First-principles data

Crystal; Space group; Case; expt.; Theory; Volume [Å^3/atom]
WNbS3Se; #156; -; -; r2SCAN+rVV10; 19.5
Ni3Hf2Si4; #64; -; -; DFT-PBE; 13.6
ReNbSSe3; #156; -; -; DFT (LDA); 19.3
Ti2HfN3; #139; +1.2% biaxial strain in the (100) plane; -; DFT-PBEsol; 10.3
Ga2AlN3; P63mc; -; -; optB88-vdW; 11.5
Y2Ca2CSb2; #187; -; -; PET-MAD-S 1.6 (machine-learned potential); 29.2
GaIn7As8; #25; -; -; MS2; 27.6
Hg2SSe; #156; -; -; DFT-PBEsol; 27.3
15R-SiC; -; -; SiC (P3m1): volume = 10.33 Å³/atom (diffraction); DFT (LDA); 10.3
TiZrBa2O6; #123; -1.5% uniaxial strain along [001]; -; DFT-PBEsol; 13.5
SnPbO3; #99; at 4 GPa; SnPbO3 (Fd-3m) at ambient pressure: volume = 15.39 Å³/atom (diffraction); DFT-PBE; 13.8
GaB3N3P; #25; -; -; PBE+D3(BJ); 11.6
Sr2FeO3Cl; P4/nmm; -; volume = 15.72 Å³/atom (diffraction); PET-OMat-S (machine-learned potential); 16.4
Al3N2As; #156; -; -; SevenNet-0 (machine-learned potential); 13.5
Nb3Ta2N5; #166; at 5 GPa; -; PET-OMat-S (machine-learned potential); 10.8
TaGe; #194; -; -; DFT-PBE; 22.2
Sn3C2Ge; #119; -; -; PET-OMAD-S (machine-learned potential); 19.5
SiC3; #115; +4.5% biaxial strain in the (001) plane; -; Tersoff (force field); 9.4
SmS; Fm-3m; +1% uniaxial strain along [110]; unstrained SmS (Fm-3m): volume = 23.15 Å³/atom (diffraction); PET-OMat-S (machine-learned potential); 22.7
AlB2-type VB2; #191; at 16 GPa; VB2 (P6/mmm) at ambient pressure: volume = 7.93 Å³/atom (295 K, diffraction); DFT-PBEsol; 7.3
Sr3TeO6; R-3; -; Sr3TeO6 (P-1): volume = 14.36 Å³/atom (296 K, diffraction); DFT-PBEsol; 14.9
AlGaN2; #160; -; -; DFT (LDA); 10.9
PbSiGe2; #115; -0.5% uniaxial strain along [110]; -; PET-MAD-S 1.6 (machine-learned potential); 26.2
Cu4Nb5Si4; #87; -; volume = 14.38 Å³/atom (diffraction); DFT-PBE; 14.6